crystal  space group  case  theory  remark  result  measured
AlMgZr2  I4/mmm  -  TM  -  E_f -0.19 eV per atom  -
InSbSe  Pm  -  DSH  -  computed VBM–CBM gap 1.65 eV  -
Ir2Si  Fm-3m  -  AM05  without LO-TO splitting  highest-frequency Γ mode without LO–TO splitting 398 cm⁻¹  -
Cr5Ga2Hf  P-4m2  -  HSE06  doubtful: the reference from which the result counts may be unsound  E_f 0.75 eV per atom  -
BaCa3Sn2Bi2  Fmmm  -  PBEsol  -  volume per atom 30.5 Å³/atom  -
Na2S2Se2SiZn  Fmm2  +1.2% (010) biaxial strain  PBEsol  without LO-TO splitting  highest-frequency Γ mode without LO–TO splitting 476 cm⁻¹  -
GaO4V  Cmcm  -  LDA  -  average electronic part of the relative permittivity 4.450; long-wavelength refractive index n_∞ averaged over polarisation directions 2.109  -
Ta2Nb4C3  P-3m1  -  PBEsol  -  volume per atom 13.8 Å³/atom  -
BaMgSc  Imma  -  LAK  -  computed VBM–CBM gap 0.00 eV  -
CdGaSbTe  R3m  +1.5% (0001) biaxial strain  optB88-vdW  -  volume per atom 34.2 Å³/atom  -
O8SiSn3  C2/m  -  r²SCAN  -  volume per atom 10.9 Å³/atom  -
scheelite-type O4ScV  I41/a  -1.5% (001) biaxial strain  r2SCANh  -  computed VBM–CBM gap 3.77 eV  unstrained O4ScV (I41/amd): optical gap 3.49 eV (77 K, lowest band of the luminescence excitation spectrum)
FHK  C2/m  -  PBEsol  -  static dielectric constant 4.8  -
CdO  I4/m  -  CAM-B3LYP  without LO-TO splitting  highest-frequency Γ mode without LO–TO splitting 580 cm⁻¹  CdO (rocksalt, Fm-3m): highest zone-centre phonon 262 cm⁻¹ (infrared measurements)
In2Pd3Zn  P4/mmm  -  r2SCAN+rVV10  -  volume per atom 16.0 Å³/atom  -
CaGe2NiRu  I-4m2  -  PBEsol+DMFT  -  computed VBM–CBM gap 0.00 eV  -